1. strontium zirconium titanium oxide Sr2ZrTiO6 (C2/m), neutral zirconium vacancy (V_{Zr}), 40-site supercell: HSE06 calculated widest gap near the Fermi level 2.256 eV, calculated gap between filled and empty levels 0.000 eV, net spin moment of the cell 4 μB, largest spin moment on one atom 0.782 μB
2. stannite Cu2ZnGeS4 (I-42m), indium at the germanium position (In_{Ge}), 1 out of 5: BEEF-vdW calculated widest gap near the Fermi level 0.407 eV, calculated gap between filled and empty levels 0.000 eV; vs experiment: undoped Cu2ZnGeS4 (stannite, I-42m): band gap = 2.25 eV (300 K, direct)
3. ordered Cd0.25Zn0.75Se (Cm), copper at the cadmium position (Cu_{Cd}), 1 out of 4: RS-DDH (remark: doubtful) calculated widest gap near the Fermi level 1.511 eV, net spin moment of the cell 0.000 μB, largest spin moment on one atom 0.000 μB; vs experiment: Cd0.25Zn0.75Se (alloy, F-43m): band gap = 2.46 eV (film, 15 K, photoluminescence)
4. Ag2GeTe3 (Cc), silicon at the germanium position (Si_{Ge}), 1 out of 6: HSE06 calculated widest gap near the Fermi level 0.448 eV, calculated gap between filled and empty levels 0.448 eV; vs experiment: undoped Ag2GeTe3 (phase not stated): band gap = 0.25 eV (thermal gap, transport)